CsCl-type LuZn: theory against experiment

Lattice constant a: calculated: DFT-PBEsol 3.434 Å; DFT-r2SCAN 3.46 Å | expt.: 3.491 Å (CsCl type, 298 K)
Volume: calculated: optB88-vdW 20.49 Å³/atom; MS0 20.52 Å³/atom; CHGNet 0.3.0 (machine-learned potential) 21.47 Å³/atom; BLYP 21.37 Å³/atom; DFT-HSE06 21.61 Å³/atom; DFT (LDA) 19.28 Å³/atom; DFT-PBEsol 20.26 Å³/atom; PET-OMAD-S (machine-learned potential) 20.1 Å³/atom; SCAN 20.23 Å³/atom; PBEsol+D3(BJ) 19.31 Å³/atom; PET-OMat-S (machine-learned potential) 21.32 Å³/atom; LDA+SOC 19.38 Å³/atom; DFT-r2SCAN 20.71 Å³/atom; LDA+U 19.44 Å³/atom | expt.: 21.27 Å³/atom (diffraction)